DFT results

Calculations on InBP2 in P-4m2 with PET-OMat-S (machine-learned potential) yield a Voigt–Reuss–Hill shear modulus of 45.72 GPa, a VRH Young's modulus of 117.8 GPa, an elastic modulus C11 of 151.7 GPa, an elastic modulus C12 of 48.31 GPa, an elastic modulus C13 of 66.66 GPa and an elastic modulus C33 of 173.4 GPa.
With SevenNet-l3i5+D3(BJ) (machine-learned potential), we obtain for ZnO (-1.6% biaxial strain in the (0001) plane) an average volume per atom of 12.0 Å^3/atom. Measurements on unstrained ZnO (P63mc) find a volume of 11.90 Å³/atom (293 K, diffraction).
Calculations on Ag2MnSnO4 in Pc with r2SCAN yield a net spin moment of 0.00 μB per atom.
With SevenNet-l3i5 (machine-learned potential), we obtain for Pb3HfSn2O9 in P4/mmm a wavenumber of the lowest-lying optical phonon at the Brillouin zone centre (negative if imaginary) of -103.4 cm-1.